formula & symmetry & system & method & remark & result & measured \\
\hline
zirconium titanium nitride (ZrTi2N3) & P2/m & -2.4% uniaxial strain along [010] & PBEsol & - & V/N 10.1 Å³/atom & - \\
L12 PtNi3 & Pm-3m & - & PBE & - & mean density of states in a window of roughly ±0.2 eV centred on E_F 1.602 states/eV per atom; spin polarisation of the electronic states near the Fermi level -71.04 %; max. atomic spin moment m_s 0.772 Bohr magnetons & - \\
BeIBr & Ima2 & -3.6% biaxial strain in the (001) plane & PBE+D3(BJ) & - & calculated band gap E_g 4.27 eV & - \\
thallium gold indium chloride (Tl2AuInCl6) & P-3m1 & - & HSE06 & - & calculated band gap E_g 3.46 eV & - \\
vacancy-ordered double perovskite cesium hexachlorotellurate(IV) & - & at 3 GPa & LDA & - & mean clamped-ion dielectric constant 4.093 & - \\
InGa2As3 & Cm & - & PBEsol & - & relative energy vs. the Pm ordering with 50% heteroatomic pairs 6.597 meV/atom & - \\
Gd3Rh2Ga2 intermetallic & Pbcm & - & PBE+U & - & net magnetic moment μ 3.10 Bohr magnetons per atom & - \\
B2 ruthenium monoaluminide & - & at 7.5 GPa & PBE & - & V/N 13.1 Å³/atom & RuAl (Pm-3m) at ambient pressure: volume 13.39 Å³/atom (diffraction) \\
LuSH & P4/nmm & - & LDA (VWN) & doubtful: the gap is so narrow that the bands may be inverted & m_h* (harmonic average over directions) 0.666 m_0 & - \\
bismuth gallium telluride (BiGaTe3) & - & nanosheet, on the lattice of BiSbTe3 & WC & doubtful & electron affinity 4.39 eV & - \\
RbMgBO3 & P6_3/mmc & - & PBEsol & without LO-TO splitting & top zone-centre optical mode 1130 cm-1 & - \\
zirconium nickel silicide (ZrNiSi2) & P4/mmm & - & MACE-MPA-0 (machine-learned potential) & without LO-TO splitting & top zone-centre optical mode 309 cm-1 & - \\
LiAgF3 & R3c & - & PBE & - & unit cell dimension a 5.448 Å; c lattice constant 15.41 Å; theoretical density 4.320 g/cc; average distance from each atom to its closest neighbor 1.954 Å & - \\
Ag2In intermetallic & P6_3/mmc & - & r²SCAN & - & mean density of states in a window of roughly ±0.2 eV centred on E_F 0.227 states/eV per atom & - \\
D022 TaGa3 & - & on the lattice of TaAl3 & PBE & - & mean density of states in a window of roughly ±0.2 eV centred on E_F 0.220 states/eV per atom; mean Fermi velocity ⟨v_F⟩ 3.628 10⁵ m/s & - \\
ε-gallium monoselenide & - & +1.2% uniaxial strain along [11-20] & PBE+D3(BJ) & - & calculated minimum direct energy gap 0.667 eV & unstrained GaSe (ε, P-6m2): smallest direct gap 2.13 eV (single crystal, 4.2 K, magneto-optical absorption) \\